Crystal & Symmetry & Case & Method & Volume [Å³/atom] & measured \\
\hline
monoclinic GeH$_2$Cl$_2$ & C2/m, monoclinic & - & rVV10 & 21 & - \\
rhombohedral Zn$_2$SbFe$_3$O$_8$ & R$\bar{3}$m, rhombohedral & - & HSE & 11 & - \\
cubic Mo$_3$Zn & Pm$\bar{3}$n, cubic & - & r2SCAN+rVV10 & 15 & - \\
monoclinic W$_5$Mo & C2/m, monoclinic & biaxial ε$_∥$ = +3.6%, (100) plane & EAM (force field) & 17 & - \\
tetragonal Ag$_2$MgGeS$_4$ & I$\bar{4}$2m, tetragonal & - & PET-MAD-S 1.6 (machine-learned potential) & 19 & - \\
epsilon-Ti$_2$N & P4$_2$/mnm, tetragonal & biaxial ε$_∥$ = +1.2%, (110) plane & r²SCAN & 13 & unstrained Ti2N (P42/mnm): volume = 12.37 Å³/atom (diffraction) \\
InGa3N3Sb & Cm & -1.2% biaxial strain in the (001) plane & SevenNet-l3i5 (machine-learned potential) & 19 & - \\
trigonal V$_2$Cr$_4$C$_3$N$_3$ & P3m1, trigonal & - & r2SCAN+rVV10 & 8 & - \\
tetragonal FeV$_2$Si$_2$ & P4/mbm, tetragonal & - & r2SCAN+rVV10 & 13 & - \\
orthorhombic ordered In$_{0.5}$Ga$_{0.5}$P$_{0.25}$As$_{0.75}$ & Cmm2, orthorhombic & - & HSE & 25 & - \\
monoclinic InSe & C2/m, monoclinic & biaxial ε$_∥$ = -0.5%, (100) plane & HSE06+D3 & 28 & - \\
AlCu5 & P2/m & - & SevenNet-l3i5 (machine-learned potential) & 12 & - \\
Ni8AgAu3 & P-6m2 & - & PET-OMat-S (machine-learned potential) & 13 & - \\
orthorhombic NbPdSi & Pnma, orthorhombic & biaxial ε$_∥$ = -1%, (001) plane & HSE & 15 & - \\
monoclinic ordered LiSn$_{0.5}$Ge$_{0.5}$S$_2$ & Cm, monoclinic & biaxial ε$_∥$ = -1.5%, (100) plane & PET-OMat-S (machine-learned potential) & 22 & - \\
cubic Cu$_6$GeO$_8$ & Fm$\bar{3}$m, cubic & external pressure of 6 GPa & MACE-MPA-0 (machine-learned potential) & 12 & - \\